Calculated properties

hexagonal KAs4O6Br (P6/mmm) was studied in r2SCAN meta-GGA, where its volume equals 18.1 Å³ per atom. When it is measured, the volume is 17.86 Å³/atom (diffraction). monoclinic NaInS2 (C2/m) was studied in PET-OMAD-S (machine-learned potential), where its volume equals 20.8 Å³ per atom. Experimentally, NaInS2 (R-3m) has a volume of 20.76 Å³/atom (diffraction). Within DFT (PBEsol), niobium (Nb) is found to have a volume of 17.5 Å³ per atom. As measured, Nb (Im-3m) has a volume of 18.56 Å³/atom (diffraction). Within SCAN, tetragonal BeZnS2 (P-4m2) (uniaxial strain ∥ [001]: -3.6%) is found to have a volume of 16.6 Å³ per atom. orthorhombic B2NP (Amm2) (uniaxial strain ∥ [100]: -4.5%) was studied in DFT-LDA, where its volume equals 10.0 Å³ per atom. cubic Al3Ag (Pm-3m) was studied in PET-OMAD-S (machine-learned potential), where its volume equals 16.3 Å³ per atom. tetragonal ZrTaC2 (P4/nmm) was studied in PET-OMAD-S (machine-learned potential), where its volume equals 11.7 Å³ per atom. Within DFT (PBE), β-mercury sulfide (F-43m) is found to have a volume of 27.0 Å³ per atom. In experiments on HgS (F-43m), the volume is 25.05 Å³/atom (diffraction). fcc Ir (Fm-3m) (at 12 GPa) was studied in DFT (PBE), where its volume equals 14.1 Å³ per atom. When Ir (Fm-3m) at ambient pressure is measured, the volume is 14.15 Å³/atom (diffraction). calcium carbide-I (I4/mmm) (uniaxial strain ∥ [110]: +1.5%) was studied in DFT (PBEsol), where its volume equals 15.6 Å³ per atom. As measured, unstrained CaC2 (P-1) has a volume of 16.32 Å³/atom (diffraction). rock-salt sodium fluoride was studied in DFT (PBEsol), where its volume equals 12.4 Å³ per atom. When it is measured, the volume is 12.44 Å³/atom (303 K, diffraction). Within DFT (PBEsol), B2AsSb (P-4m2) (-1.5% biaxial strain in the (001) plane) is found to have a volume of 15.4 Å³ per atom.